First-principles data

According to MACE-MPA-0 (machine-learned potential), ordered Sn0.5Ge0.5Se0.25S0.5Te0.25 [#6] (Pm order with 22% unlike pairs) has a cell volume per atom of 26.7 Å³/atom. According to DFT (PBEsol), Ti2Si [Fd-3m] has a cell volume per atom of 16.8 Å³/atom. At the DFT (PBE) level, Si3CSn2 [#156] shows a cell volume per atom of 22.0 Å³/atom. At the DFT (PBEsol) level, CuBiO2 [P4mm] shows a cell volume per atom of 14.0 Å³/atom. According to DFT-LDA, ordered Na0.75Li0.25S [#164] (-2.4% biaxial strain in the (0001) plane) has a cell volume per atom of 18.4 Å³/atom. At the DFT (PBEsol) level, Pb3SnZr2O9 [#65] (at 12 GPa) shows a cell volume per atom of 13.1 Å³/atom. At the PBE+D3(BJ) level, PtZrS4 [P-3m1] shows a cell volume per atom of 19.6 Å³/atom. When Al2Pt (Fm-3m) is measured, the volume is 17.20 Å³/atom (diffraction). According to r2SCAN meta-GGA, Al2Pt [#123] has a cell volume per atom of 17.4 Å³/atom. According to DFT (PBE), AgAu4Pd [#187] has a cell volume per atom of 17.8 Å³/atom. Experimentally, ScS (Fm-3m) has a volume of 17.23 Å³/atom (diffraction). At the r2SCAN meta-GGA level, rock-salt ScS [Fm-3m] shows a cell volume per atom of 17.8 Å³/atom. According to DFT (PBEsol), MgSiAs2 [Pna21] has a cell volume per atom of 23.5 Å³/atom. At the WC level, In3PAs2 [#156] shows a cell volume per atom of 27.1 Å³/atom. According to SevenNet-l3i5 (machine-learned potential), CoNiSi2 [#31] (+1.5% biaxial strain in the (100) plane) (remark: doubtful: it relaxed to a cell whose proportions differ from the given one's by over 8%) has a cell volume per atom of 11.9 Å³/atom. At the DFT (PBE) level, ordered Zn0.5Cd0.5O [#8] (+1% biaxial strain in the (010) plane) shows a cell volume per atom of 14.5 Å³/atom. At the MACE-MPA-0 (machine-learned potential) level, Y2SiGeO7 [#8] (-1% uniaxial strain along [010]) shows a cell volume per atom of 13.9 Å³/atom. Measurements on TaVO5 (Pnma) at ambient pressure find a volume of 16.19 Å³/atom (diffraction). According to r2SCAN meta-GGA, TaVO5 [#107] (at 6 GPa) has a cell volume per atom of 16.4 Å³/atom. At the GFN1-xTB (tight binding) level, C4Si [R-3m] shows a cell volume per atom of 7.7 Å³/atom. In experiments on Cu3Sn (Cmcm), the volume is 14.29 Å³/atom (293 K, diffraction). According to SevenNet-0 (machine-learned potential), Cu3Sn [#221] has a cell volume per atom of 14.5 Å³/atom. At the PET-OMat-S (machine-learned potential) level, TiTaCo2Al8 [#44] (+3% biaxial strain in the (001) plane) shows a cell volume per atom of 15.2 Å³/atom. In experiments on unstrained InAs (F-43m), the volume is 27.79 Å³/atom (diffraction). According to DFT (PBEsol), wurtzite InAs [P63mc] (-0.5% biaxial strain in the (11-20) plane) has a cell volume per atom of 28.1 Å³/atom. According to revPBE+D3(BJ), Rb2Te [P63/mmc] (at 3 GPa) has a cell volume per atom of 35.8 Å³/atom. At the DFT-LDA level, ordered SnS0.5Se0.5 [#25] shows a cell volume per atom of 24.6 Å³/atom. At the PET-OMat-S (machine-learned potential) level, Fe2Co2PtNi [#38] (+1.2% biaxial strain in the (010) plane) shows a cell volume per atom of 12.2 Å³/atom. According to r2SCAN+D3(BJ), TlGaSeTe [#160] has a cell volume per atom of 30.3 Å³/atom.